First-principles data

## Cs$_{3}$Mo$_{2}$Br$_{9}$ in P6$_{3}$/mmc
r2SCAN+U+rVV10 results
bulk modulus K: 15 GPa

## ScIn$_{3}$S$_{6}$ in R3
r2SCAN results
bulk modulus K: 84 GPa

## MgSb2Te4 in C2/m
r2SCAN+rVV10 results
bulk modulus K: 36 GPa

## La2NiPdN in P4/mmm
r2SCAN results
bulk modulus K: 104 GPa

## La$_{3}$Pd$_{3}$Pt in Imm2
r2SCAN results
bulk modulus K: 80 GPa

## Rh$_{2}$CuSi in Fm$\bar{3}$m
r2SCAN results
bulk modulus K: 248 GPa

## CuHg$_{2}$InS$_{4}$ in Pmn2$_{1}$
r2SCAN results
bulk modulus K: 64 GPa

## MnFeAl in P4/nmm
r2SCAN results
bulk modulus K: 108 GPa

## α-TiNBr in Pmmn
r2SCAN+rVV10 results
bulk modulus K: 49 GPa

## LaY2ScBi4 in P2/m
r2SCAN+rVV10 results
bulk modulus K: 59 GPa

## Ag$_{3}$Zn$_{7}$ in C2/m
r2SCAN results
bulk modulus K: 101 GPa

## MgTiN$_{2}$ in R$\bar{3}$m
r2SCAN results
bulk modulus K: 218 GPa

## Ni$_{5}$GaB in P4/mmm
r2SCAN results
bulk modulus K: 218 GPa

## Ca$_{2}$MgPt$_{3}$ in R$\bar{3}$m
r2SCAN results
bulk modulus K: 108 GPa

## half-Heusler TiNiSn in F$\bar{4}$3m
r2SCAN results
bulk modulus K: 137 GPa
experiment: bulk modulus 124.9 GPa

## CaGe2VO7 in C2
r2SCAN+U results
bulk modulus K: 139 GPa

## CaY$_{2}$ScSe$_{4}$ in P2/m
r2SCAN results
bulk modulus K: 75 GPa

## TiPtSi in F$\bar{4}$3m
r2SCAN results
bulk modulus K: 180 GPa

## La2BiSb in R-3m
r2SCAN+rVV10 results
bulk modulus K: 55 GPa

## PdAg$_{5}$Au$_{4}$ in P4/mmm
r2SCAN results
bulk modulus K: 130 GPa

## beta-RbSiH$_{3}$
r2SCAN results
bulk modulus K: 12 GPa

## Ca3Ag4Ga4 in Immm
r2SCAN results
bulk modulus K: 56 GPa

## Ca4BiPO in I4mm
r2SCAN results
bulk modulus K: 53 GPa

## CaYGa$_{3}$ in Cmcm
r2SCAN results
bulk modulus K: 59 GPa